Simulation summary

With DFT-PBEsol, we obtain for the (0 1 0) face of HfZrTiN₃ (hafnium zirconium titanium nitride) in No. 44 (6.7-Å-thick slab) a mean nearest-neighbour (NN) spacing of 2.142 Å, a slab thickness d between the centres of the outermost atoms of 4.608 Å and a min. internuclear distance of 2.024 Å.
Calculations on Mg₃Si₂GeN₃P₃ in No. 157 with MACE-MPA-0 (machine-learned potential) yield an isotropic shear modulus μ (Hill approximation) of 41.46 GPa, a Young's modulus E in the Hill approximation of 109.1 GPa, an ω_max(Γ) of the simulation cell of 816.2 cm⁻¹, an isotropic Poisson ratio (VRH) of 0.315, a longitudinal wave velocity of the polycrystalline aggregate of 7.222 km s⁻¹ and a transverse acoustic velocity vT in polycrystalline form of 3.750 km s⁻¹.
Calculations on the (10-10) surface of MgGdGa in P-62m (18.8 Å film) with DFT-PBEsol yield a surface energy γ of 1.34 J m⁻².
With DFT-PBEsol, we obtain for the (1 1 0) face of TiNbGe₄ (titanium niobium germanide) in No. 22 (8.6-Å-thick slab) an E_vac − EF of 4.14 eV.
Calculations on Si₃Ge in No. 115 with rSCAN (remark: doubtful: it includes the strain energy of another functional's geometry) yield a mixing enthalpy (reference states: Si and Ge, both in space group Fd-3m) of 12.97 meV per atom.
With SevenNet-l3i5 (machine-learned potential), we obtain for the (111) surface of diamond-cubic Ge in Fd-3m (9.8 Å film, hydrogen-capped) a surface energy referenced to the bulk and molecular H₂ of 0.348 J m⁻².
Calculations on neutral antisite Sb on the Y sublattice (Sb_Y) in a sheet of GeYSbTe₄ (28-atom supercell) with DFT-PBE yield a theoretical energy separation between the highest filled and lowest empty states of 0.000 eV.
In experiments on Cs2Pt3S4 (Fmmm), the volume is 26.22 Å³/atom (diffraction). Calculations on Cs₂Pt₃S₄ (cesium platinum sulfide) in No. 69 with DFT-PBEsol yield a mean atomic volume of 26.4 Å³/atom.
Calculations on neutral antisite Ga on the S sublattice (Ga_S) in Ga₄Se₃S in No. 156 (32-atom simulation cell, -2.4% equibiaxial strain parallel to (0001)) with PBE+D3(BJ) (remark: doubtful: the moment doesn't fit the electron count, so bands are partly filled on this k-mesh) yield a theoretical widest DOS gap near the Fermi level EF of 0.215 eV and a theoretical energy separation between the highest filled and lowest empty states of 0.000 eV.
With DFT-PBE, we obtain for Mo₂CrN₃ (molybdenum chromium nitride) in No. 155 an electronic DOS in a window of about ±0.4 eV centered on the Fermi energy of 0.627 states/eV per atom.
With HSE06@PBE, we obtain for the (100) surface of InGa2N3 in Cmc21 (9.9 Å film) an ionization potential (IP) of 6.84 eV.
With PBEsol+D3(BJ), we obtain for a two-dimensional crystal of GaTeCl in No. 58 (1L nanosheet) an ionization potential (IP) of 6.33 eV.
With SCAN, we obtain for the (10-10) face of ZrTa₂C₃ (zirconium tantalum carbide) in No. 164 (5.5-Å-thick slab) (remark: doubtful: it includes the strain energy of another functional's geometry) a surface energy γ of 3.79 J m⁻².
Calculations on P substituting for N (site 2 of 6) in In3GaAl2N6 in P1 (1 in 12) with DFT (r2SCAN) yield a theoretical widest DOS gap near the Fermi level EF of 0.431 eV and a theoretical energy separation between the highest filled and lowest empty states of 0.431 eV.
Calculations on the (0 0 1) face of indium monotelluride-II (12.6-Å-thick slab) with PW91 yield an electronic DOS in a window of about ±0.2 eV centered on the Fermi energy of 0.435 states/eV per atom.
Calculations on S-site Sb (Sb_S) (site 4 of 8) in TaWMo₂S₈ (tantalum tungsten molybdenum sulfide) in No. 156 (Sb doping level: 4.17%) with r2SCAN+D3(BJ) (remark: doubtful: the average over energy may be far from the value at the Fermi level itself, and can even change the other way) yield an electronic DOS in a window of about ±0.4 eV centered on the Fermi energy of 0.184 states/eV per atom.
Calculations on V5B2Si in I4/mcm with LDA (VWN) yield an electronic DOS in a window of about ±0.4 eV centered on the Fermi energy of 0.492 states/eV per atom.
Calculations on Ga6AlInN8 in Cm with DFT (r2SCAN) yield a CBM effective mass of 0.18 mₑ.
With DFT (r2SCAN), we obtain for a neutral B vacancy (V_B) in LaBC in No. 107 (24-atom supercell) a mean outward displacement of first-shell atoms from the defect site of -0.335 Å and a maximum host-atom displacement Δr_max of 0.335 Å.
With WC, we obtain for the (1 1 0) face of SnGeTe₂ in No. 123 (9.2-Å-thick slab) a surface energy γ of 0.32 J m⁻².
With DFT-PBEsol, we obtain for the (1 0 0) face of Co₂ZrSi₂ (cobalt zirconium silicide) in No. 139 (7.4-Å-thick slab) a surface energy γ of 2.90 J m⁻².
Calculations on FePtPd2Ni2 in C2 with EAM (force field) yield a mean atomic volume of 12.9 Å³/atom.
Experiment gives Co3O4 (Fd-3m) an ordered moment of 3.26 μB (spinel, for Co, 4.2 K, Co2+ on tetrahedral A sites). Calculations on cobalt(II,III) oxide in No. 227 with DFT-PBE yield a maximum local spin moment of 2.236 μB.
Calculations on a two-dimensional crystal of Sn₂SSe in No. 11 (1L nanosheet) with rev-vdW-DF2 yield a cleavage energy Ecl of 0.48 J m⁻².